Calculated properties

| crystal | space group | case | theory | remark | result | measured |
|---|---|---|---|---|---|---|
| InAu2 | P6_3/mmc, no. 194 | P = 10 GPa | PBE | - | density of electronic states g(E) within roughly 0.2 eV on either side of the Fermi level 0.233 states/eV per atom | - |
| ordered NiGe0.5Si0.5 | Pmm2, no. 25 | under biaxial strain of +2% in the (001) plane, other dimensions fixed | WC | - | density of electronic states g(E) within roughly 0.2 eV on either side of the Fermi level 0.320 states/eV per atom; mean magnitude of the group velocity on the Fermi surface 5.681 10⁵ m/s | - |
| hexagonal nickel(II) sulfide | - | +2.4% isotropic strain within the (0001) plane | PBE | - | lattice parameter a 3.534 Å; unit-cell edge length c 5.087 Å; D_calc 5.479 g/cm³; average nearest-neighbour interatomic distance 2.404 Å; minimum first-shell coordination distance d_min of S 2.404 Å; distance from sulfur to the furthest atom in its first coordination sphere 2.404 Å | unstrained NiS (NiAs type, P63/mmc): density = 5.5 g/cm³; unstrained NiS (hexagonal, P63/mmc): a = 9.616 Å |
| ordered AlSe0.5S0.5 | P-6m2, no. 187 | - | PBE+D3 | - | volume 23.5 Å³/atom | - |
| CdHgSe2 | P-4m2 | -0.5% biaxial strain in the (001) plane | PBEsol0 | - | theoretical E_gap 0.89 eV | - |
| In2AlGaO6 | Cm | -3% biaxial strain in the (100) plane | PBEsol | - | theoretical minimum direct band gap 2.267 eV | - |
| cubic perovskite cesium manganese fluoride | - | - | HSEsol | - | theoretical E_gap 5.96 eV | - |
| IrGe | Pnma, no. 62 | - | LDA | - | density of electronic states g(E) within roughly 0.2 eV on either side of the Fermi level 0.542 states/eV per atom | - |
| Ti3NbO8 | C222, no. 21 | strained +1.5% in shear between [100] and [010] | PBE | - | magnetic moment per atom 0.04 Bohr magnetons per atom | - |
| Ag3KSe2 | C2/m, no. 12 | -1.5% isotropic strain within the (010) plane | r2SCAN | - | lattice parameter a 16.29 Å; lattice constant b 4.418 Å; unit-cell edge length c 8.740 Å; D_calc 6.076 g/cm³; average nearest-neighbour interatomic distance 2.739 Å; minimum first-shell coordination distance d_min of Ag 2.595 Å | Ag3KSe2 (C2/m): a = 16.61, b = 4.384, c = 8.759 Å (crystal structure determination, on the paper's own axes) |
| ordered Ge0.625Si0.375 | P3m1, no. 156 | +3.6% [1-100] uniaxial strain | Tersoff (force field) | - | lowest ω_opt(Γ) (< 0 if imaginary) 70.88 cm⁻¹ | - |
| Pt3LiPd | Cm | - | PBE | doubtful: it includes the strain energy of another functional's geometry | relative energy vs. P2/m ordering 90.06 meV/atom | - |
| CsCl-type CdAg | - | - | PBEsol+D3(BJ) | - | volume 17.4 Å³/atom | volume = 18.46 Å³/atom (diffraction) |
| ordered Si0.5Ge0.5 | P3m1, no. 156 | - | GW (G₀W₀@PBEsol) | - | theoretical minimum direct band gap 1.113 eV | - |
| ZnBeS2 | R3m, no. 160 | - | LDA | - | directionally averaged hole effective mass (harmonic mean) 0.459 mₑ | - |
| CSi3 | P3m1, no. 156 | -0.5% isotropic strain within the (0001) plane | Tersoff (force field) | - | strain energy per atom 0.383 meV/atom; half-trace of the in-plane stress tensor (compression negative) -0.852 GPa | - |
| ordered Hf0.75Zr0.25N | Cmmm, no. 65 | -0.75% isotropic strain within the (001) plane | PBE | - | density of electronic states g(E) within roughly 0.2 eV on either side of the Fermi level 0.284 states/eV per atom | - |
| ordered AlP0.2As0.8 | R3m, no. 160 | +3% isotropic strain within the (0001) plane | PBE | - | perpendicular strain ε⊥ along the (0001) normal -1.391 % | - |
| L11 silver antimony telluride | - | - | PBEsol+D3(BJ) | doubtful: it includes the strain energy of another functional's geometry | formation enthalpy -0.02 eV/atom | AgSbTe2 (Fm-3m): formation enthalpy = -44.5 kJ/mol (298 K, EMF) |
| ReMoV2SeS7 | - | freestanding sheet, in the unit cell of W2MoReSeS7 | PBE | - | magnetic moment per atom 0.08 Bohr magnetons per atom | - |
| Sr2KAsI2 | P-6m2, no. 187 | - | PBEsol | - | directionally averaged hole effective mass (harmonic mean) 1.067 mₑ; Voigt–Reuss–Hill shear modulus 13.31 GPa; Hill Young's modulus EH 33.63 GPa; C11 41.15 GPa; C12 18.72 GPa | - |
| ordered Hg0.25Zn0.75Te | P3m1, no. 156 | - | PBE | - | lattice parameter a 4.439 Å; unit-cell edge length c 14.66 Å; D_calc 6.021 g/cm³; average nearest-neighbour interatomic distance 2.702 Å | - |
| SnSi5 | I-4m2 | -2.4% uniaxial strain along [100] | PBEsol | - | theoretical E_gap 0.00 eV | - |
| CdNiPt2 | C2/m, no. 12 | +1% isotropic strain within the (010) plane | MACE-MPA-0 (machine-learned potential) | - | volume 15.6 Å³/atom | - |
| ZnSiN2 | P-6m2 | - | PBE+D3 | doubtful: it includes the strain energy of another functional's geometry | formation enthalpy 0.39 eV/atom | - |
| NiPdSi4 | R-3m, no. 166 | - | r2SCAN | - | density of electronic states g(E) within roughly 0.2 eV on either side of the Fermi level 0.314 states/eV per atom | - |
| BaCaHf2O6 | Pmm2 | at 6 GPa | SevenNet-0+D3(BJ) (machine-learned potential) | - | volume 13.7 Å³/atom | - |
| ordered Mg0.5Zn0.5O | Cm, no. 8 | +2% [100] uniaxial strain | rigid-ion Morse (force field) | - | strain energy per atom 1.329 meV/atom; uniaxial tensile stress (negative in compression) 1.814 GPa | - |
| CsCl-type ruthenium aluminide | - | -4.5% [001] uniaxial strain | r2SCAN | - | volume 13.1 Å³/atom | unstrained RuAl (Pm-3m): volume = 13.39 Å³/atom (diffraction) |
| zinc-blende GaSb | F-43m | +2% biaxial strain in the (001) plane, other dimensions held | PBEsol | without LO-TO splitting | maximum zone-center phonon frequency (no LO-TO splitting) 212 cm⁻¹ | GaSb (F-43m): highest zone-centre phonon = 226 cm⁻¹ (by Raman scattering, on a bulk sample) |
| nickel monosilicide | F-43m, no. 216 | P = 12 GPa | LDA | - | volume 14.7 Å³/atom | NiSi (Pnma) at ambient pressure: volume = 12.09 Å³/atom (diffraction) |
| NbZrHfN3 | Imm2, no. 44 | +2.25% isotropic strain within the (100) plane | LDA | - | theoretical E_gap 0.00 eV | - |